{"compound": "half-Heusler lithium zinc phosphide", "method": "PBEsol", "remark": "without LO-TO splitting", "ω_max(Γ) [1/cm]": 379, "expt.": "highest zone-centre phonon = 363 cm⁻¹ (Raman scattering)"}
{"compound": "β-cristobalite-type germanium(IV) oxide", "space_group": "I-42d, no. 122", "method": "PBEsol", "modulus of rigidity (Hill average) [GPa]": 17.00, "aggregate Young's modulus Y (VRH) [GPa]": 42.03, "elastic tensor component C11 [GPa]": 59.69, "elastic tensor component C12 [GPa]": -6.36, "elastic tensor component C13 [GPa]": 22.43, "expt.": "GeO2 (amorphous, vitreous): shear modulus = 18.9 GPa (77 K), Young's modulus = 45 GPa (77 K)"}
{"compound": "cubic trivanadium silicide", "method": "LDA", "V/N [Å³/atom]": 12.3, "expt.": "volume = 13.24 Å³/atom (diffraction)"}
{"compound": "SiSn", "space_group": "P-6m2", "method": "GW (G0W0@PBE)", "remark": "doubtful: the step to a band edge, which was taken from another method's bands, may not hold here", "theoretical lowest direct band-gap energy E_dir [eV]": 0.522}